When rhombohedral HfO6SnZn2 in R3 is calculated with SevenNet-0 (machine-learned potential), the elastic constant C44 is 66.96 GPa, the isotropic Poisson ratio (VRH) is 0.325, the vL (polycrystal) is 5.986 km s⁻¹, the polycrystalline shear wave velocity is 3.051 km s⁻¹ and the θD^el is 447.1 K. We ran PBEsol+D3 on a neutral As antisite on the Sb site (As_Sb) (site 2 of 2) in monoclinic ordered Ga0.25Al0.75Sb0.5As0.5 in Pm (32-atom cell) and found that its theoretical widest band gap in the vicinity of the Fermi level is 0.311 eV and its theoretical HOMO-LUMO gap is 0.311 eV. We ran vdW-DF-C09 on a (10-10)-cut slab of cadmium oxide (about 12 Å thick, with Cu for the outermost Cd) and found that its net magnetization is 0.03 μB per atom. We ran PBEsol on α-quartz silica in P3221 and found that its formation energy from the elements is -2.88 eV per atom. In experiments on it, the formation enthalpy is -910.9 kJ/mol, or -3.147 eV/atom (298 K, Kubaschewski thermochemical tables). We ran LDA on a (010)-oriented orthorhombic CoGe3Hf3Pd2 surface in Amm2 (11.8 Å film) (remark: doubtful: it includes the strain energy of another functional's geometry) and found that its surface energy σ is 2.43 J/m2. When monoclinic Bi3LiNa2S6 in C2/m is calculated with optB88-vdW, the average electron effective mass is 0.25 m_e. When the (010) surface of Al6P2As3Sb in Cm (18.2 Å film) is calculated with SCAN, the VBM depth below vacuum is 5.33 eV. We ran r2SCAN on tetragonal GeMgMn in P4/nmm and found that its average DOS within approximately ±0.2 eV of the Fermi level is 0.504 states/eV per atom, its spin polarisation of the electronic states near the Fermi level is -13.32 % and its maximum local spin moment is 2.770 μ_B. As measured, it has an ordered moment of 2.9 μB (powder, for Mn, 2 K, neutron diffraction).